{"formula": "Mg2Si5N8", "sg": "Cc", "xc": "DFT-HSE06", "calculated E_gap [eV]": 4.7}
{"formula": "Mg3SeS2", "sg": "P-3m1", "xc": "DFT-HSE06", "calculated Eg (direct) [eV]": 3.83}
{"formula": "Y2CuGe4", "sg": "Amm2", "xc": "DFT-r2SCAN", "magnetization M [μB per atom]": 0.0}
{"formula": "InAl2As3", "sg": "Cc", "xc": "DFT-r2SCAN", "theoretical density [g/cm³]": 4.44, "energy above the convex hull of competing phases [meV per atom]": 4, "cohesive energy [eV atom⁻¹]": 3.58}
{"formula": "CaGa3", "sg": "Pm-3m", "xc": "the RPA on formation and cohesion (on r²SCAN's orbitals)", "random-phase-approximation (RPA) formation energy [eV atom⁻¹]": -0.25, "cohesive energy in the random-phase approximation [eV atom⁻¹]": 2.68}
{"formula": "CuCdAlS3", "sg": "Cm", "xc": "DFT-r2SCAN", "calculated E_gap [eV]": 1.1}
{"formula": "Li2GeTeO6", "sg": "R3", "case": "NM calculation", "xc": "DFT-r2SCAN", "formation energy [eV atom⁻¹]": -1.7}
{"formula": "AlB2-type chromium diboride", "xc": "DFT-r2SCAN", "K0 [GPa]": 227, "measured": "bulk modulus = 240.2 GPa (single crystal, 300 K, rectangular parallelepiped resonance)"}
{"formula": "Ca2Pt2Ge", "sg": "C2/c", "xc": "DFT-r2SCAN", "K0 [GPa]": 85}
{"formula": "SrCu2Se2", "sg": "P-3m1", "xc": "DFT-r2SCAN", "mean atomic volume [Å3/atom]": 21}
{"formula": "(121)-oriented HfVTc surface", "sg": "Imma", "xc": "DFT-r2SCAN", "surface energy γ [J m⁻²]": 2.9}
{"formula": "orthorhombic Mn2B", "sg": "Fddd", "case": "(100) surface", "xc": "DFT-r2SCAN", "surface energy γ [J m⁻²]": 2.6}